Simulation summary

compound  space group  case  method  remark  result  observed
K<sub>2</sub>CdGeSe<sub>4</sub>  I-42m  -  HSE  -  a-axis length 8.127 Å; c-axis lattice parameter 6.873 Å; theoretical density 4.236 g/cc; mean nearest-neighbour distance 2.670 Å; Se–neighbour distance averaged over the 2 closest atoms 2.538 Å  -
Ba<sub>2</sub>InTe<sub>4</sub>  P2<sub>1</sub>/m  -  r²SCAN  -  a-axis length 8.384 Å; b-axis lattice constant 6.812 Å; c-axis lattice parameter 9.970 Å  -
In<sub>3</sub>Ga<sub>4</sub>P<sub>6</sub>As  Imm2  Si-for-P substitution (site 3 of 6), 1-in-12 replacement  r²SCAN  -  a-axis length 3.994 Å; b-axis lattice constant 4.002 Å; c-axis lattice parameter 40.31 Å; doped-site bond distance d<sub>avg</sub>, averaged over the 4 nearest neighbours 2.412 Å; relative change in volume per atom 0.644 %  -
In<sub>3</sub>Ga<sub>2</sub>As<sub>2</sub>Sb<sub>3</sub>  C2  Ge-for-As substitution (next to 4 In), 1-in-6 replacement  r²SCAN  -  a-axis length 6.167 Å; b-axis lattice constant 31.44 Å; c-axis lattice parameter 4.367 Å; doped-site bond distance d<sub>avg</sub>, averaged over the 4 nearest neighbours 2.612 Å; relative change in volume per atom -0.255 %  -
IrRhNiAl3  P3m1  -  r²SCAN  -  a-axis length 4.179 Å; c-axis lattice parameter 5.129 Å  -
silicon(IV) oxide  Ama2  -  HSE  -  a-axis length 8.356 Å; b-axis lattice constant 8.849 Å; c-axis lattice parameter 5.040 Å  -
Sc<sub>3</sub>Ru<sub>4</sub>Si  P4/mmm  -  r²SCAN  -  a-axis length 3.119 Å; c-axis lattice parameter 12.58 Å  -
Nb<sub>4</sub>GeC<sub>2</sub>Sb  P-6m2  Al-for-Ge substitution, 1-in-4 replacement  r²SCAN  -  a-axis length 3.286 Å; c-axis lattice parameter 12.98 Å; doped-site bond distance d<sub>avg</sub>, averaged over the 6 nearest neighbours 2.784 Å; relative change in volume per atom 0.140 %  -
TiNb<sub>2</sub>Mo<sub>3</sub>  P4/mmm  Cr-for-Nb substitution, 1-in-8 replacement  r²SCAN  -  a-axis length 3.182 Å; c-axis lattice parameter 9.534 Å; doped-site bond distance d<sub>avg</sub>, averaged over the 8 nearest neighbours 2.708 Å; relative change in volume per atom -1.569 %  -
pyrite-type PdN2  Pa-3  -  r²SCAN  doubtful  a-axis length 5.034 Å  -
Sn<sub>4</sub>Ge<sub>2</sub>S<sub>3</sub>Te<sub>3</sub>  Pm  -  r²SCAN  -  a-axis length 7.210 Å; b-axis lattice constant 4.178 Å; c-axis lattice parameter 11.14 Å  -
chalcopyrite zinc germanium diphosphide  -  Co-for-Ge substitution, 1-in-8 replacement  r²SCAN  -  a-axis length 5.436 Å; c-axis lattice parameter 10.61 Å; doped-site bond distance d<sub>avg</sub>, averaged over the 4 nearest neighbours 2.187 Å; relative change in volume per atom -1.516 %  -
HfCoSn  P-62c  -  GGA-PBEsol  -  a-axis length 7.029 Å; c-axis lattice parameter 7.054 Å  a = 7.131, c = 7.054 Å (single crystal, single-crystal X-ray diffraction)
Sr2Pt4Zn3Ga  C222  Mn substituting for Pt (site 1 of 3), 1 in 12  GGA-PBEsol  -  a-axis length 5.884 Å; b-axis lattice constant 6.188 Å; c-axis lattice parameter 10.52 Å; doped-site bond distance d<sub>avg</sub>, averaged over the 4 nearest neighbours 2.582 Å; relative change in volume per atom 0.527 %  -
Ti<sub>2</sub>WMoTe<sub>8</sub>  P-6m2  Cr-for-W substitution, 1-in-4 replacement  rVV10  -  a-axis length 3.696 Å; c-axis lattice parameter 27.82 Å; doped-site bond distance d<sub>avg</sub>, averaged over the 6 nearest neighbours 2.727 Å; relative change in volume per atom -0.162 %  -
AgAlSSe  I2<sub>1</sub>2<sub>1</sub>2<sub>1</sub>  Hg-for-Al substitution, 1-in-8 replacement  r²SCAN  -  a-axis length 5.764 Å; b-axis lattice constant 5.944 Å; c-axis lattice parameter 10.85 Å; doped-site bond distance d<sub>avg</sub>, averaged over the 4 nearest neighbours 2.582 Å; relative change in volume per atom 1.789 %  -
Ti5TaIr2  P-4m2  -  r²SCAN  -  a-axis length 5.024 Å; c-axis lattice parameter 5.010 Å  -
HfPd<sub>9</sub>Zn<sub>2</sub>  P4/mmm  Pt-for-Pd substitution (site 2 of 4), 1-in-36 replacement  r²SCAN  -  a-axis length 3.930 Å; c-axis lattice parameter 11.65 Å; doped-site bond distance d<sub>avg</sub>, averaged over the 12 nearest neighbours 2.746 Å; relative change in volume per atom 0.034 %  -
Sc2Sb2Se3Te3  Cm  -  r²SCAN+D3(BJ)  -  a-axis length 19.89 Å; b-axis lattice constant 4.063 Å; c-axis lattice parameter 7.033 Å; theoretical density 5.609 g/cc; mean nearest-neighbour distance 2.815 Å; conventional unit cell angle β 96.80 degrees  -
LaYAsSb  R3m  -  r²SCAN  -  a-axis length 4.374 Å; c-axis lattice parameter 21.56 Å; theoretical density 5.920 g/cc; mean nearest-neighbour distance 3.042 Å; minimum nearest-neighbour distance 2.993 Å  -
ScPtGaAl  Cmc2<sub>1</sub>  Ge-for-Al substitution, 1-in-8 replacement  r²SCAN  -  a-axis length 4.191 Å; b-axis lattice constant 9.763 Å; c-axis lattice parameter 6.646 Å; doped-site bond distance d<sub>avg</sub>, averaged over the 12 nearest neighbours 2.917 Å; relative change in volume per atom -0.220 %  -
Y<sub>2</sub>Co<sub>2</sub>Zn  P4/mbm  -  r²SCAN  -  a-axis length 6.765 Å; c-axis lattice parameter 3.989 Å  -
tysonite lanthanum(III) fluoride  P-3c1  Se-for-F substitution (next to 8 F and 4 La), 1-in-18 replacement  HSE  -  a-axis length 7.420 Å; c-axis lattice parameter 7.648 Å; doped-site bond distance d<sub>avg</sub>, averaged over the 12 nearest neighbours 2.990 Å; relative change in volume per atom 7.229 %  -
Ca2Zn2In  P4/mbm  Al substituting for In, 1 in 6  r²SCAN  -  a-axis length 7.619 Å; c-axis lattice parameter 4.154 Å; doped-site bond distance d<sub>avg</sub>, averaged over the 4 nearest neighbours 2.997 Å; relative change in volume per atom -0.782 %  -
SrGa<sub>6</sub>  P4/mmm  -  r²SCAN  -  a-axis length 4.335 Å; c-axis lattice parameter 7.758 Å; theoretical density 5.764 g/cc; mean nearest-neighbour distance 2.596 Å; Ga–neighbour distance averaged over the 3 closest atoms 2.541 Å  -
TaMo<sub>3</sub>Se<sub>4</sub>Te<sub>4</sub>  Cm  -  r²SCAN+rVV10  -  a-axis length 27.94 Å; b-axis lattice constant 3.456 Å; c-axis lattice parameter 5.989 Å  -
TiNb3C2P2  P3m1  Se substituting for P (next to 3 Nb and 3 Ti), 1 in 8  r²SCAN  -  a-axis length 3.286 Å; c-axis lattice parameter 11.53 Å; doped-site bond distance d<sub>avg</sub>, averaged over the 6 nearest neighbours 2.614 Å; relative change in volume per atom 0.800 %  -
MoPtNi<sub>4</sub>  F-43m  -  r²SCAN  -  a-axis length 6.572 Å  -
scandium monotelluride  P6<sub>3</sub>/mmc  -  r²SCAN  -  a-axis length 4.131 Å; c-axis lattice parameter 13.75 Å; theoretical density 5.640 g/cc; mean nearest-neighbour distance 2.919 Å; minimum nearest-neighbour distance 2.898 Å  a = 4.097, c = 13.602 Å (293 K, diffraction); ScTe (hexagonal, P63/mmc): density = 5.65 g/cm³ (298 K)
Ru<sub>2</sub>Ir<sub>2</sub>Co  R3m  -  GGA-PBEsol  -  a-axis length 2.663 Å; c-axis lattice parameter 32.11 Å; theoretical density 16.30 g/cc; mean nearest-neighbour distance 2.601 Å; minimum nearest-neighbour distance 2.543 Å  -
CuPt-ordered Ga<sub>2</sub>PAs  -  -  r²SCAN  -  a-axis length 3.929 Å; c-axis lattice parameter 19.25 Å; theoretical density 4.748 g/cc; mean nearest-neighbour distance 2.384 Å; minimum nearest-neighbour distance 2.360 Å  -
Ca<sub>2</sub>AlTaO<sub>6</sub>  P2<sub>1</sub>/c  S-for-O substitution (site 1 of 3), 1-in-24 replacement  HSE  -  a-axis length 5.451 Å; b-axis lattice constant 5.527 Å; c-axis lattice parameter 9.357 Å; doped-site bond distance d<sub>avg</sub>, averaged over the 2 nearest neighbours 2.260 Å; relative change in volume per atom 3.508 %  -